Calculated properties

At the DFT-r2SCAN level, As2K2Pt (space group No. 63) shows an electronic permittivity of 8.15, a lowest optical vibration at Γ of 24 cm⁻¹ and a highest vibration at Γ, with the longitudinal shift of 289 cm⁻¹. According to DFT-r2SCAN, ordered InTeBr0.5Cl0.5 (space group No. 6) has an electronic permittivity of 5.58. According to DFT-r2SCAN, Li2O2 (space group No. 189) has an electronic permittivity of 2.74, a lowest optical vibration of 107 cm⁻¹, a highest vibration at Γ, with the longitudinal shift of 895 cm⁻¹ and a polar coupling factor 1/ε∞ − 1/ε0 of 0.245. At the DFT-r2SCAN level, BrCl2Li7O2 (space group No. 139) shows an electronic permittivity of 3.04, a lowest optical vibration at Γ of 86 cm⁻¹, a highest vibration at Γ, with the longitudinal shift of 624 cm⁻¹, a lowest polar vibration of 86 cm⁻¹ and a static birefringence of 1.32. According to DFT-r2SCAN, CsO3Ta (space group No. 160) has an electronic permittivity of 4.45, a lowest optical vibration at Γ of 145 cm⁻¹, a highest vibration at Γ, with the longitudinal shift of 716 cm⁻¹ and a mean frequency of the polar vibrations of 345 cm⁻¹. According to DFT-r2SCAN, chalcopyrite BeCN2 has an electronic permittivity of 4.60, a lowest optical vibration at Γ of 628 cm⁻¹, a highest vibration at Γ, with the longitudinal shift of 1252 cm⁻¹ and a polar coupling factor 1/ε∞ − 1/ε0 of 0.0752. According to DFT-r2SCAN, CrK2O4 (space group No. 62) has an electronic permittivity of 2.70, a lowest optical vibration of 24 cm⁻¹, a highest vibration at Γ, with the longitudinal shift of 992 cm⁻¹ and a frequency of K in step with its own copies of 129 cm⁻¹. According to DFT-r2SCAN, ClRhTe (space group No. 12) has an electronic permittivity of 9.70. At the DFT-r2SCAN level, NaSi2BO6 (space group P1) shows an electronic permittivity of 2.31, a lowest optical vibration of 59 cm⁻¹, a highest vibration at Γ, with the longitudinal shift of 1228 cm⁻¹ and a width of negative permittivity between 770 and 1250 cm⁻¹ of 68 cm⁻¹. At the DFT-r2SCAN level, CuLuPbSe3 (space group No. 63) shows an electronic permittivity of 10.37, a lowest optical vibration at Γ of 5 cm⁻¹ and a highest vibration at Γ, with the longitudinal shift of 197 cm⁻¹. At the DFT-r2SCAN level, BaO3Ti (space group No. 217) shows an electronic permittivity of 5.39, a lowest optical vibration at Γ of 104 cm⁻¹, a highest vibration at Γ, with the longitudinal shift of 748 cm⁻¹ and a mean frequency of the polar vibrations of 200 cm⁻¹. Experiment gives BaO3Ti (tetragonal perovskite, P4mm) an electronic permittivity of 5.3 (single crystal, ellipsometry). At the DFT-r2SCAN level, LiO2Tm (space group No. 62) shows an electronic permittivity of 3.49, a lowest optical vibration of 59 cm⁻¹, a highest vibration at Γ, with the longitudinal shift of 720 cm⁻¹ and a frequency of Li in step with its own copies of 446 cm⁻¹. According to DFT-r2SCAN, BMgN2Na (space group No. 119) has an electronic permittivity of 3.27, a lowest optical vibration of 76 cm⁻¹, a highest vibration at Γ, with the longitudinal shift of 1877 cm⁻¹ and a polar coupling factor 1/ε∞ − 1/ε0 of 0.226. At the DFT-r2SCAN level, LaNaO2 (space group No. 141) shows an electronic permittivity of 3.64, a lowest optical vibration of 79 cm⁻¹, a highest vibration at Γ, with the longitudinal shift of 556 cm⁻¹ and a frequency of Na in step with its own copies of 189 cm⁻¹. According to DFT-r2SCAN, CaO3Ti (space group No. 161) has an electronic permittivity of 5.22, a lowest optical vibration at Γ of 108 cm⁻¹, a highest vibration at Γ, with the longitudinal shift of 831 cm⁻¹, a lowest polar vibration of 108 cm⁻¹ and a static birefringence of 1.12. In the lab, CaO3Ti (Pnma) shows an electronic permittivity of 6 (square of refractive index). According to r2SCAN+U, Al2CoLiO5 (space group No. 10) has an electronic permittivity of 3.83, a lowest optical vibration of -198 cm⁻¹ and a highest vibration at Γ, with the longitudinal shift of 1039 cm⁻¹. At the DFT-r2SCAN level, KCuZrSe3 (space group Cmcm) shows an electronic permittivity of 8.75, a lowest optical vibration at Γ of 36 cm⁻¹ and a highest vibration at Γ, with the longitudinal shift of 249 cm⁻¹. According to DFT-r2SCAN, monoclinic O3W (space group No. 14) has an electronic permittivity of 5.33, a lowest optical vibration of 35 cm⁻¹, a highest vibration at Γ, with the longitudinal shift of 1075 cm⁻¹, a largest principal refractive index of 2.48 and a largest principal Born charge of W of 10.29 e. In experiments on O3W (P21/c), the electronic permittivity is 5 (300 K). According to DFT-r2SCAN, AsBiIr (space group No. 14) has an electronic permittivity of 29.42, a lowest optical vibration at Γ of 70 cm⁻¹ and a top vibration frequency of 283 cm⁻¹. At the DFT-r2SCAN level, calcite BLuO3 shows an electronic permittivity of 3.26, a lowest optical vibration at Γ of 104 cm⁻¹ and a highest vibration at Γ, with the longitudinal shift of 1377 cm⁻¹. According to DFT-r2SCAN, SbTeI (space group C2/m) has an electronic permittivity of 10.86. At the DFT-PBEsol level, LiMoNaO4 (space group No. 74) shows an electronic permittivity of 3.17, a lowest optical vibration at Γ of 85 cm⁻¹, a highest vibration at Γ, with the longitudinal shift of 912 cm⁻¹ and a frequency of Li in step with its own copies of 252 cm⁻¹. At the DFT-r2SCAN level, RhSbAs (space group P21/c) shows an electronic permittivity of 25.95, a lowest optical vibration at Γ of 86 cm⁻¹ and a top vibration frequency of 282 cm⁻¹. At the DFT-PBEsol level, O6ReTa (space group No. 146) shows an electronic permittivity of 6.94, a lowest optical vibration at Γ of -14 cm⁻¹ and a highest vibration at Γ, with the longitudinal shift of 1043 cm⁻¹.